crystal  space group  system  functional  result  expt.
O4 Si1 Sn1  P-42_1m, No. 113  -  r2SCAN  bulk modulus B_0 245 GPa  -
Cu1 Ni2 O6 Te1  R3, No. 146  -  MACE-MPA-0 (machine-learned potential)  G_VRH 34.45 GPa; VRH Young's modulus 96.71 GPa; elastic tensor component C11 256.6 GPa; elastic tensor component C12 144.3 GPa; elastic tensor component C13 110.0 GPa; elastic tensor component C33 265.0 GPa  -
Eu1 Pt1 Sc2 Si3  Pnma, No. 62  -  PBE+U  magnetization M 1.0 μB/atom  -
C1 Na2 Se1 Zn2  P4mm, No. 99  +1.2% uniaxial strain parallel to [001]  PET-OMat-S (machine-learned potential)  mean atomic volume 19 Å3/atom  -
Cd1 Cl4 Mn1  -  freestanding sheet, uniaxially strained in-plane by +1%, normal to a shortest lattice vector  PBE+U  magnetization M 0.8 μB/atom  -
wurtzite InAs  P6_3mc, No. 186  -  HSE06  calculated E_g^dir 0.193 eV  InAs (wurtzite, P63mc): band gap 0.48 eV (nanostructure, 10 K, polarized photocurrent spectroscopy)
Hf1 Pt1 Se6 V1  P3m1, No. 156  (11-20) plane strained biaxially by +2%, remaining dimensions unchanged  PBE+D3(BJ)  DOS near E_F (about ±0.2 eV) 0.328 states/eV per atom; spin polarization near the Fermi level 67.86 %; maximum site-projected spin moment 1.382 Bohr magnetons; energy relative to the unstrained structure 4.641 meV/atom; mean in-plane normal stress in the tension-positive convention 1.859 GPa  -
ReO3-type MoO3  Pm-3m, No. 221  -  PET-MAD-S 1.6 (machine-learned potential)  mean atomic volume 14 Å3/atom  MoO3 (Pnma): volume 12.68 Å³/atom (293 K, diffraction)
Al1 W1  P4/mmm, No. 123  cell parameters taken from TiAl  PBEsol  DOS near E_F (about ±0.2 eV) 0.770 states/eV per atom; average electron speed at the Fermi level 5.931 10⁵ m/s; elastic tensor component C11 297.7 GPa; elastic tensor component C12 64.88 GPa; elastic tensor component C13 140.6 GPa; elastic tensor component C33 209.8 GPa  -
Co7 Ir1 Si4  Pmm2, No. 25  -  WC  magnetization M 0.1 μB/atom  -
Mo1 W1  Cmmm, No. 65  -1% biaxial strain parallel to (001)  PBEsol  mean atomic volume 15 Å3/atom  -
Ir1 Si4 Ti3  Pm, No. 6  -  MACE-MPA-0 (machine-learned potential)  bulk modulus B_0 142 GPa  -
Al2 Nb1 O8 Ta1  Cm, No. 8  -  SevenNet-l3i5 (machine-learned potential)  ΔE_f -2.9 eV/atom  -
LiC  Immm  -2.25% biaxial strain in the (100) plane  PBE  min. optical phonon freq. at Γ (imag. as negative) 278.2 cm-1; ⟨ε_∞⟩ 3.376; mean long-wavelength refractive index 1.837  -
Ag1 Sn3  Pm-3m, No. 221  strained +4.5% in shear between [001] and [110]  r2SCAN  average electron speed at the Fermi level 8.528 10⁵ m/s; shearing stress 0.749 GPa  -
HfZrTiN3  P3m1  +0.75% biaxial strain in the (0001) plane  PBEsol  DOS near E_F (about ±0.2 eV) 0.345 states/eV per atom; energy relative to the unstrained structure 1.650 meV/atom; mean in-plane normal stress in the tension-positive convention 3.470 GPa  -
half-Heusler PdMnSb  -  -  PBE  magnetization M 1.4 μB/atom  saturation moment per atom 1.32 μB (C1b)
Cd5 Se1 Te4  I-4, No. 82  +1.5% uniaxial strain parallel to [110]  PBEsol  mean atomic volume 33 Å3/atom  -
Cd1 Hg1 S3 Zn1  P3m1, No. 156  -  PBE  harmonic average of the effective mass of holes over crystal directions 0.198 m0; G_VRH 19.49 GPa; VRH Young's modulus 52.39 GPa; elastic tensor component C11 83.47 GPa; elastic tensor component C12 39.98 GPa  -
hcp Cd  P6_3/mmc, No. 194  -  PBEsol  calculated density 8.811 g/cc; ⟨d_NN⟩ 2.935 Å; a 2.935 Å; lattice parameter c 5.678 Å; average Cd-site bond length (12 nearest neighbors) 3.121 Å  density 8.65 g/cm³ (distorted hexagonal), a = 2.97, c = 5.61 Å (hcp, 298 K)
Pt3IrGeSi3  Pm  at 16 GPa  PW91  mean atomic volume 15 Å3/atom  -
N2 Nb1 Ta1  P-6m2, No. 187  +3% uniaxial strain parallel to [11-20]  PBE  mean atomic volume 11 Å3/atom  -
Au1 In1 Pd6  P4/mmm, No. 123  -  PBEsol  calculated density 12.84 g/cc; ⟨d_NN⟩ 2.783 Å; a 3.962 Å; lattice parameter c 7.825 Å; average In-site bond length (12 nearest neighbors) 2.791 Å  -
Al3Ga3As4Sb2  Cm  -  PBE  electron band mass 0.05 m0  -